{"compound": "Ga7AlAs2Sb6", "space_group": "Pm, No. 6", "method": "PBE0-1/3", "calculated band gap [eV]": 1.44}
{"compound": "lead cadmium tin telluride (Pb2CdSnTe4)", "space_group": "Cmme, No. 67", "method": "AM05", "density of states within about 0.4 eV of the Fermi level [states/eV per atom]": 0.117}
{"compound": "silver aluminum titanium selenide (AgAlTiSe4)", "space_group": "I-4, No. 82", "method": "HSE", "calculated smallest direct gap [eV]": 2.351, "hole mass (harmonic mean over directions) [m_e]": 1.076}
{"compound": "Ti2CoPd2Si4", "space_group": "P-3m1", "method": "r²SCAN", "density of states within about 0.2 eV of the Fermi level [states/eV per atom]": 0.578}
{"compound": "lanthanum fluoride", "space_group": "P63/mmc, No. 194", "experimental value": "volume 13.70 Å³/atom (diffraction)", "method": "HSE", "volume [Å³ per atom]": 13.7}
{"compound": "Hf2VS4Se2", "space_group": "P3m1, No. 156", "method": "r2SCAN+D3(BJ)", "net moment [μB per atom]": 0.11}
{"compound": "Al7N2P2As3", "space_group": "Cm, No. 8", "method": "HSE", "remark": "doubtful", "mean electron mass [electron masses]": 0.31}
{"compound": "WMo3S7Te", "space_group": "Pm, No. 6", "method": "r2SCAN+rVV10", "calculated band gap [eV]": 0.68}